Calculated properties

When Hf7AlC2N2 in Pmm2 (+3% biaxial strain in the (001) plane, other dimensions held) is calculated with LDA, the theoretical band gap is 0.00 eV. We ran M06-HF on alpha-BaCu2Se2 (-1.5% biaxial strain in the (001) plane) and found that its theoretical band gap is 6.92 eV. Experimentally, BaCu2Se2 (Pnma) has an optical gap of 1.8 eV (roughly, at room temperature, by optical transmission and diffuse reflectance, on a polycrystal). When zirconium telluride (Zr2Te) in Cmcm (-3% biaxial strain in the (010) plane) is calculated with HSEsol+SOC, the theoretical band gap is 0.00 eV. We ran PBEsol on Y6CP2S3 in C2/m (+3% shear strain between [100] and [010]) and found that its theoretical band gap is 0.00 eV.